DFT results

| compound | symmetry | case | method | remark | result | experiment |
|---|---|---|---|---|---|---|
| K-phase NO₂SiY | C2/c | sulfur incorporated on the nitrogen sublattice (SN), 8f site at (0.1, 0.34, 0.12) | HSE06 | By its imaginary polar vibration the perfect crystal would distort at 0 K, and these numbers are for the undistorted form | (-1/+1) defect level above the top of the valence band 4.23 eV; (-1/+1) defect level below the bottom of the conduction band 1.54 eV; (-3/-1) defect level above the top of the valence band 4.94 eV; (-3/-1) defect level below the bottom of the conduction band 0.82 eV | - |
| Cu₂S₃Si | Cmc2₁ | silicon interstitial (Siᵢ) | HSE06 | - | zero-phonon line energy E_ZPL for capture of an electron by the defect with charge 0 1.32 eV; dFC (electron capture, initial charge state 0) 0.42 eV; mean phonon energy ħω for electron capture at q = 0 34 meV; lower bound on the electron–phonon coupling strength (Huang–Rhys S) for electron capture at defect charge 0 12.6; classical barrier height Eb for radiationless electron capture at defect charge 0 0.47 eV; Eem (radiative e⁻ capture, initial charge 0) 0.89 eV | - |
| Na2Ge3P3 | C2/m | S on P's site, site 4i at 0.25 0 0.8 | r2SCAN with HSE06 band edges | further charges may be stable | no. of unpaired electrons for defect charge +1 0.00; no. of unpaired electrons for defect charge 0 1 | - |
| In₂SeTe₂ | Cc | missing indium atom (VIn), Wyckoff position 4a (0, 0.09, 0) | HSE06 | - | (-1/+1) defect level above the top of the valence band 0.57 eV; (-1/+1) defect level below the bottom of the conduction band 1.12 eV; (-3/-1) defect level above the top of the valence band 1.54 eV; (-3/-1) defect level below the bottom of the conduction band 0.14 eV | - |
| CuIrS₄Sn | Imma | (103)-oriented surface, top layer Cu, then 2 S, from the bulk band edges | HSE06 | - | ionisation energy 6.00 eV | - |
| LaNi₂Si | R3̄m | (0001)-oriented surface, top layer a half layer of La, then Ni | r²SCAN | - | surface energy 1.36 J/m^2 | - |
| LaOS | Cmce | missing sulfur atom (VS), at the defect's most favorable μ limit | r2SCAN with HSE06 band edges | - | defect formation energy at mid-gap 0.68 eV | - |
| BaNi₀.₅Co₀.₅O₃ | P6₃/mmc | random mixed crystal | r2SCAN+U | - | average magnitude of the local Co spin moment (atomic spheres) 0.93 μ_B | - |
| BaCoLa₂S₅ | I4/mcm | (101)-oriented surface, top layer a half layer of S, then La, from the bulk band edges | r²SCAN | - | electron affinity χ 4.33 eV | - |
| As₃PSn₂Zn₂ | C2 | lithium incorporated on the zinc sublattice (LiZn) | HSE06 | - | (-1/0) defect level above the top of the valence band 0.02 eV; (-1/0) defect level below the bottom of the conduction band 0.95 eV | - |
| La2O3 | P-3m1 | In migration by the interstitial mechanism, hexagonal, charge +3 | r²SCAN | The lowest form's or the saddle's largest moves, in the smaller cell and then in HSE06, add up to over 0.8 Å, so HSE06's value is less sure; At the saddle that sets its barrier, HSE06 distorts the whole of the smaller supercell about twice as far as r2SCAN does | migration barrier within the (0 0 1) plane 1.45 eV; upper bound on the 3D migration barrier 2.76 eV | - |
| Sr3Ta2O8 | C2/c | (001) surface, ending in half a plane of Sr over O | r²SCAN | - | averaged surface energy E_surf 0.79 J/m^2; surface LUMO depth below the bulk conduction band minimum 0.60 eV; tensile surface stress averaged over both faces and all in-plane directions 0.0 N/m | - |
| B₅Lu₃O₁₂ | Pmna | carbon incorporated on the oxygen sublattice (CO), Wyckoff site 4g, x = 0.25, y = 0.66, z = 0.25 | r2SCAN with HSE06 band edges | further charges may be stable | (+2/+4) defect level above the top of the valence band 1.70 eV; (+2/+4) defect level below the bottom of the conduction band 5.47 eV; (+1/+2) defect level above the top of the valence band 2.01 eV; (+1/+2) defect level below the bottom of the conduction band 5.16 eV; (0/+1) defect level above the top of the valence band 2.54 eV; (0/+1) defect level below the bottom of the conduction band 4.63 eV | - |
| Al₃CaLaO₇ | P2₁ | (001)-oriented surface, top layer O, then LaAlO, from the bulk band edges | r²SCAN | - | electron affinity χ 2.12 eV | - |
| Ba₄In₂Se₅Te₂ | P4/mbm | missing tellurium atom (VTe) | HSE06 | further charges may be stable | (0/+2) defect level above the top of the valence band 0.70 eV; (0/+2) defect level below the bottom of the conduction band 1.96 eV; (-2/0) defect level above the top of the valence band 2.07 eV; (-2/0) defect level below the bottom of the conduction band 0.59 eV | - |
| Ag₆O₈SeSi | I4₁/amd | nitrogen incorporated on the oxygen sublattice (NO), Wyckoff position 16h (0, 0.06, 0.82), chemical potentials set by the host's decomposition phases | r2SCAN with HSE06 band edges | - | charge-state -1 formation energy (EF at the VB maximum) 5.26 eV | - |
| 2H-AlAuO₂ | P6₃/mmc | (101̄1)-oriented surface, top layer O, then Au (out of AuO) and Al, from the bulk band edges | HSE06 | - | ionisation energy 5.84 eV | - |
| 2H-MoS₂ | P6₃/mmc | missing sulfur atom complexed with oxygen incorporated on the sulfur sublattice (VS–OS) | HSE06 | - | net spin magnetic moment ms at defect charge 0 0 μ_B; net spin magnetic moment ms at defect charge -1 1 μ_B | - |
| MgCd3Te4 | I-42m | Al on Mg's site | r2SCAN+rVV10 with HSE06 band edges | - | (0/+1) defect level below the bottom of the conduction band 0.02 eV | - |
| ordered In₀.₅Ga₀.₅N | I4̄2d | - | r²SCAN | - | theoretical Eg^dir 0.77 eV | In0.5Ga0.5N (alloy, wurtzite, P63mc): band gap = 1.75 eV (film, 295 K, optical absorption) |
| beta-Si3N4 | P63/m | vacancy of Si next to interstitial O | HSE06 | v_Si–O_i can rearrange into a lower defect | net spin magnetic moment ms at defect charge +3 1 μ_B; net spin magnetic moment ms at defect charge -3 1 μ_B | - |
| GaNSc₂ | R3̄m | neutral missing nitrogen atom (VN), N-rich | r²SCAN | - | unrelaxed defect formation energy 5.13 eV; ΔM_tot 0.0 μ_B | - |
| O₆Ta₃Ti | R3̄ | - | r2SCAN+U | - | nearest-neighbour Ti–O distance 1.87 Å; nearest-neighbour Ta–O distance 2.04 Å | - |
| beta-Mg₂O₄Si | - | missing magnesium atom (VMg), Wyckoff site 4a, (x, y, z) = (0, 0, 0), atomic chemical potentials minimizing the defect formation energy | r2SCAN with HSE06 band edges | further charges may be stable | defect formation energy at mid-gap 0.63 eV | - |
| orthorhombic perovskite CaF₃K | - | calcium antisite on the potassium site (CaK), at the defect's most favorable μ limit | r2SCAN with HSE06 band edges | further charges may be stable | charge-state +1 formation energy (EF at the VB maximum) -6.51 eV; charge-state -1 formation energy (EF at the VB maximum) 10.57 eV | - |
| ordered CdTe₀.₇₅S₀.₂₅ | Pmn2₁ | fluorine incorporated on the sulfur sublattice (FS) | DD-RSH-CAM | - | (-1/+1) defect level above the top of the valence band 1.61 eV; (-1/+1) defect level below the bottom of the conduction band 0.45 eV | - |
| AgBaF₆ | P1̄ | neutral missing fluorine atom (VF), under F-rich conditions, 2i site with fractional coordinates 0.23, 0.33, 0.94 | r²SCAN | - | ΔEf 0.96 eV | - |
| AuClTe₂ | Cmcm | (010)-oriented surface, top layer Cl, then 2 Te | r2SCAN+rVV10 | - | surface energy 0.34 J/m^2 | - |
| O₈P₂SrZr | P1̄ | (010)-oriented surface, top layer Sr, then O | r²SCAN | - | surface energy 0.67 J/m^2 | - |
| ordered Cd₀.₇₅Zn₀.₂₅Te | P4̄3m | missing cadmium atom (VCd) | r2SCAN+rVV10 with HSE06 band edges | - | no. of unpaired electrons for defect charge 0 0.00; no. of unpaired electrons for defect charge -1 1; no. of unpaired electrons for defect charge -2 0.00 | - |
| Mg₃Nb₂O₈ | C2/m | (110)-oriented surface, top layer a half layer of Mg, then O, O, Mg and Nb | r²SCAN | - | surface energy 1.09 J/m^2 | - |
| chalcopyrite Ga₀.₅Al₀.₅N | - | neutral missing gallium atom (VGa), Ga-rich | r²SCAN | - | unrelaxed defect formation energy 8.02 eV; ΔM_tot 3 μ_B | - |